| formula | symmetry | case | experiment | theory | remark | result |
|---|---|---|---|---|---|---|
| Sc3In2Al2N7 | No. 160 | - | - | HSE | - | lattice constant a 3.125 Å; unit-cell edge length c 53.41 Å; crystal density 5.697 g/cm3; average nearest-neighbor distance 2.187 Å |
| α-Ga2O3 | No. 167 | - | a = 4.982, c = 13.433 Å (powder), density = 6.44 g/cm³ (α, X-ray density) | HSE | - | lattice constant a 4.989 Å; unit-cell edge length c 13.46 Å; crystal density 6.437 g/cm3; average nearest-neighbor distance 1.926 Å; shortest O–X distance (X in the first shell) 1.926 Å; distance from O to its farthest first-shell neighbor 2.078 Å |
| stannite Cu2ZnGeSe4 | I-42m | +2.25% biaxial strain in the (110) plane | unstrained Cu2ZnGeSe4 (stannite, I-42m): a = 5.62, c = 11.06 Å; unstrained Cu2ZnGeSe4 (tetragonal stannite, I-42m): density = 5.5 g/cm³ (observed) | r²SCAN | - | lattice constant a 5.598 Å; unit-cell edge length c 11.44 Å; crystal density 5.385 g/cm3; average nearest-neighbor distance 2.427 Å; shortest Se–X distance (X in the first shell) 2.417 Å; distance from Se to its farthest first-shell neighbor 2.517 Å |
| MoO2 | No. 205 | - | MoO2 (distorted rutile, P21/c): density = 6.47 g/cm³ | r²SCAN | - | lattice constant a 5.006 Å; crystal density 6.776 g/cm3; average nearest-neighbor distance 2.046 Å; shortest Mo nearest-neighbor distance 2.046 Å |
| WO3 | No. 113 | -2.4% axial strain in the [001] direction | unstrained WO3 (P21/c): density = 7.16 g/cm³ (crystalline, approximate) | r²SCAN | doubtful: the cell's symmetry or starting geometry may have kept it from a lower structure | lattice constant a 7.699 Å; crystal density 6.840 g/cm3; average nearest-neighbor distance 1.821 Å; shortest W–X distance (X in the first shell) 1.791 Å; distance from W to its farthest first-shell neighbor 2.072 Å; mean strain normal to the load axis 1.405 % |
| HfSn2S3Se3 | No. 146 | - | - | r2SCAN+rVV10 | - | lattice constant a 6.483 Å; unit-cell edge length c 18.39 Å; crystal density 5.574 g/cm3; average nearest-neighbor distance 2.585 Å |
| Sn2Si5C6Ge | No. 160 | pressurized to 5 GPa | - | r²SCAN | - | lattice constant a 3.261 Å; unit-cell edge length c 58.18 Å; crystal density 4.859 g/cm3; average nearest-neighbor distance 1.937 Å; shortest C–X distance (X in the first shell) 1.810 Å; distance from C to its farthest first-shell neighbor 2.189 Å |
| Y6WS12 | No. 148 | - | - | HSE | - | lattice constant a 11.65 Å; unit-cell edge length c 11.22 Å; crystal density 4.166 g/cm3; average nearest-neighbor distance 2.545 Å; shortest Y–X distance (X in the first shell) 2.639 Å; distance from Y to its farthest first-shell neighbor 3.075 Å |
| CdAl4SbAs3Se | No. 6 | +0.75% (100) biaxial strain | - | HSE | - | lattice constant a 7.119 Å; b-axis length 4.158 Å; unit-cell edge length c 17.31 Å; crystal density 4.226 g/cm3; average nearest-neighbor distance 2.493 Å; shortest Cd–X distance (X in the first shell) 2.612 Å |
| Sr2CuO2I | No. 166 | -2.4% (0001) biaxial strain | - | HSE | - | lattice constant a 3.988 Å; unit-cell edge length c 30.47 Å; crystal density 4.720 g/cm3; average nearest-neighbor distance 2.283 Å; shortest Sr–X distance (X in the first shell) 2.404 Å; distance from Sr to its farthest first-shell neighbor 2.404 Å |
| bismuthinite (Bi2S3) | - | - | a = 11.322 Å (powder X-ray diffraction, on the paper's own axes), density = 6.78 g/cm³ (bismuthinite) | r2SCAN+D3(BJ) | - | lattice constant a 11.35 Å; b-axis length 3.982 Å; unit-cell edge length c 11.07 Å; crystal density 6.829 g/cm3; average nearest-neighbor distance 2.654 Å |
| MgGeP2 | No. 122 | +3% (001) biaxial strain | unstrained MgGeP2 (sphalerite, F-43m): density = 2.92 g/cm³ (298 K, X-ray) | HSE | - | lattice constant a 5.926 Å; unit-cell edge length c 10.16 Å; crystal density 2.957 g/cm3; average nearest-neighbor distance 2.395 Å; shortest Ge–X distance (X in the first shell) 2.335 Å; distance from Ge to its farthest first-shell neighbor 2.335 Å |
| In5Sn2 | No. 12 | +0.5% axial strain in the [100] direction | - | r²SCAN | - | lattice constant a 10.98 Å; b-axis length 4.779 Å; unit-cell edge length c 7.179 Å; crystal density 7.196 g/cm3; average nearest-neighbor distance 3.270 Å; shortest Sn–X distance (X in the first shell) 3.225 Å |
| Co6HfTaTiSi6 | No. 42 | pressurized to 5 GPa | - | r²SCAN | - | lattice constant a 5.106 Å; b-axis length 9.517 Å; unit-cell edge length c 15.31 Å; crystal density 8.296 g/cm3; average nearest-neighbor distance 2.306 Å; shortest Co–X distance (X in the first shell) 2.176 Å |
| HfZrCo2Ni2Zn2 | No. 115 | - | - | GGA-PBEsol | - | lattice constant a 4.278 Å; unit-cell edge length c 5.813 Å; crystal density 9.924 g/cm3; average nearest-neighbor distance 2.583 Å |
| rutile-type TaO2 | - | - | a = 4.709, c = 3.065 Å (tetragonal), density = 10 g/cm³ (tetragonal, 298 K) | GGA-PBEsol | - | lattice constant a 4.957 Å; unit-cell edge length c 2.851 Å; crystal density 10.09 g/cm3; average nearest-neighbor distance 2.008 Å |
| Hg4Se3S | No. 6 | - | - | r2SCAN+D3(BJ) | - | lattice constant a 4.414 Å; b-axis length 6.551 Å; unit-cell edge length c 7.411 Å; crystal density 8.302 g/cm3; average nearest-neighbor distance 2.456 Å |
| γ-GeTe | No. 62 | pressurized to 2 GPa | GeTe (R3m) at ambient pressure: density = 6.14 g/cm³ | r2SCAN+rVV10 | - | lattice constant a 11.75 Å; b-axis length 4.154 Å; unit-cell edge length c 4.154 Å; crystal density 6.561 g/cm3; average nearest-neighbor distance 2.937 Å; shortest Ge–X distance (X in the first shell) 2.937 Å |
| anti-ThCr2Si2-type Gd2BiO2 | - | -1% (001) biaxial strain | unstrained Gd2BiO2 (I4/mmm): a = 3.918 Å (powder) | GGA-PBEsol | - | lattice constant a 3.832 Å; unit-cell edge length c 13.58 Å; crystal density 9.248 g/cm3; average nearest-neighbor distance 2.492 Å; shortest O–X distance (X in the first shell) 2.235 Å; distance from O to its farthest first-shell neighbor 2.235 Å |
| Cu2InAlS2TeSe | P1 | - | - | GGA-PBEsol | - | lattice constant a 5.608 Å; b-axis length 5.629 Å; unit-cell edge length c 17.27 Å; crystal density 5.055 g/cm3; average nearest-neighbor distance 2.354 Å |
| Cs2HgSe2 | No. 12 | +2.4% (001) biaxial strain | - | GGA-PBEsol | - | lattice constant a 16.29 Å; b-axis length 5.747 Å; unit-cell edge length c 4.642 Å; crystal density 4.774 g/cm3; average nearest-neighbor distance 2.942 Å; shortest Hg–X distance (X in the first shell) 2.437 Å |
| Ga2SeS | No. 160 | -1% (0001) biaxial strain | - | r2SCAN+D3(BJ) | - | lattice constant a 3.630 Å; unit-cell edge length c 23.80 Å; crystal density 4.592 g/cm3; average nearest-neighbor distance 2.382 Å; shortest S–X distance (X in the first shell) 2.344 Å; distance from S to its farthest first-shell neighbor 2.344 Å |
| Ca3Au2Zn2Sb4 | No. 164 | -1.2% (0001) biaxial strain | - | r²SCAN | - | lattice constant a 4.533 Å; unit-cell edge length c 15.71 Å; crystal density 6.722 g/cm3; average nearest-neighbor distance 2.830 Å; shortest Sb–X distance (X in the first shell) 2.639 Å; distance from Sb to its farthest first-shell neighbor 2.781 Å |
| Cd5HgSTe5 | No. 25 | - | - | HSE | - | lattice constant a 4.570 Å; b-axis length 4.570 Å; unit-cell edge length c 19.26 Å; crystal density 5.915 g/cm3; average nearest-neighbor distance 2.777 Å |
| Al5As3Se3 | Pmm2 | at 1 GPa | - | HSE | - | lattice constant a 3.926 Å; b-axis length 11.76 Å; unit-cell edge length c 5.628 Å; crystal density 3.812 g/cm3; average nearest-neighbor distance 2.391 Å; shortest As–X distance (X in the first shell) 2.430 Å |
| In2Al3AsP4 | R3m | - | - | HSE | - | lattice constant a 4.013 Å; unit-cell edge length c 49.39 Å; crystal density 3.684 g/cm3; average nearest-neighbor distance 2.423 Å; shortest In–X distance (X in the first shell) 2.503 Å; distance from In to its farthest first-shell neighbor 2.557 Å |
| TiPdGe | Pnma | at 20 GPa | TiPdGe (Pnma): a = 6.371, b = 3.857, c = 7.537 Å (X-ray diffraction, on the paper's own axes) | r²SCAN | - | lattice constant a 6.142 Å; b-axis length 3.732 Å; unit-cell edge length c 7.360 Å; crystal density 8.935 g/cm3; average nearest-neighbor distance 2.445 Å; shortest Ge–X distance (X in the first shell) 2.386 Å |
| TaW4MoN6 | No. 156 | - | - | r²SCAN | - | lattice constant a 2.953 Å; unit-cell edge length c 19.02 Å; crystal density 12.67 g/cm3; average nearest-neighbor distance 1.982 Å |
| LuNiGa5 | No. 123 | +1.5% (001) biaxial strain | - | r²SCAN | - | lattice constant a 4.250 Å; unit-cell edge length c 6.555 Å; crystal density 8.168 g/cm3; average nearest-neighbor distance 2.606 Å; shortest Ni–X distance (X in the first shell) 2.484 Å; distance from Ni to its farthest first-shell neighbor 2.484 Å |
| Zn7S3Se4 | No. 44 | -1% (001) biaxial strain | - | r²SCAN | - | lattice constant a 3.883 Å; b-axis length 27.23 Å; unit-cell edge length c 5.598 Å; crystal density 4.880 g/cm3; average nearest-neighbor distance 2.374 Å; shortest Se–X distance (X in the first shell) 2.422 Å |
| Ru5Co2Ni | No. 166 | - | - | r²SCAN | - | lattice constant a 4.188 Å; unit-cell edge length c 20.56 Å; crystal density 10.87 g/cm3; average nearest-neighbor distance 2.521 Å |
| PtAg | No. 166 | pressurized to 2.5 GPa | - | r²SCAN | - | lattice constant a 2.786 Å; unit-cell edge length c 28.27 Å; crystal density 15.88 g/cm3; average nearest-neighbor distance 2.786 Å; shortest Pt–X distance (X in the first shell) 2.786 Å; distance from Pt to its farthest first-shell neighbor 2.846 Å |